Simulation summary

| Compound | Space group | Functional | Shear modulus G [GPa] | E [GPa] | experiment |
|---|---|---|---|---|---|
| RbSc2O3F | P21/m | r²SCAN+rVV10 | 34 | 86 | - |
| YZnSi | I-4m2 | DFT-r2SCAN | 66 | 160 | - |
| orthorhombic beryllium silicon nitride | Pna2_1 | DFT-r2SCAN | 188 | 446 | - |
| wurtzite beryllia | - | DFT-r2SCAN | 167 | 402 | shear modulus 161.8 GPa (polycrystal, 298 K), Young's modulus 350 GPa (wurtzite, ceramic) |
| Na3TaSe4 | P2_1 | r²SCAN+rVV10 | 7.9 | 20.6 | - |
| TiTaCo | Fddd | DFT-PBE | 41 | 114 | - |
| W2AlSi3 | P4mm | DFT-r2SCAN | 159 | 384 | - |
| HgHfSe2 | P-3m1 | r²SCAN+rVV10 | 20 | 48 | - |
| V2MoSi6 | C222 | DFT-r2SCAN | 166 | 390 | - |
| Mg3Sn | Pm-3m | DFT-PBE | 23 | 59 | - |
| ScAu8 | I4/mmm | DFT-r2SCAN | 17 | 50 | - |
| MoN | Pnma | DFT-r2SCAN | 222 | 550 | MoN (P63mc): shear modulus 190 GPa (ultrasonic sound velocities) |
| EuNiIn2 | Cmcm | DFT-r2SCAN | 30 | 78 | - |
| NaBe2(BO3)Cl2 | R32 | r²SCAN+rVV10 | 35 | 88 | - |
| LiPt2In | I4/mmm | DFT-r2SCAN | 56 | 149 | - |
| LuSF | P4/nmm | DFT-r2SCAN | 65 | 165 | - |